Simulation summary

r2SCAN meta-GGA gives La4P3Se (space group I4/mmm) a volume per atom of 28.0 Å^3/atom. r2SCAN+rVV10 predicts that AsITe (space group P3m1) has a volume per atom of 32.0 Å^3/atom. rev-vdW-DF2 predicts that NbSTe (space group P2/m) has a volume per atom of 23.3 Å^3/atom. r2SCAN+SOC gives C4Ca3Fe4La (space group I4mm) (-1% (100) biaxial strain) a volume per atom of 16.0 Å^3/atom. r2SCAN meta-GGA gives BaTiS3 (space group C2/m) a volume per atom of 23.4 Å^3/atom. As measured, BaTiS3 (P63/mmc) has a volume of 22.92 Å³/atom (diffraction). r2SCAN meta-GGA predicts that InMn (space group Pm-3m) (remark: not the ground state) has a volume per atom of 19.0 Å^3/atom. optPBE-vdW predicts that TaNbIr4Al6 (space group I4/mmm) has a volume per atom of 14.9 Å^3/atom. PET-OMAD-S (machine-learned potential) gives Cl4RbSTa (space group C2) (-1% (010) biaxial strain) a volume per atom of 26.7 Å^3/atom. PET-OMat-S (machine-learned potential) predicts that ZnAu2Sn (space group Fm-3m) has a volume per atom of 19.6 Å^3/atom. rev-vdW-DF2 predicts that HfNb2 (space group P-6m2) has a volume per atom of 19.3 Å^3/atom. r2SCAN meta-GGA gives As3CdGeSbSn2 (space group Cm) a volume per atom of 29.5 Å^3/atom. DFT (PBEsol) predicts that AgBCo (space group P4/nmm) has a volume per atom of 11.1 Å^3/atom.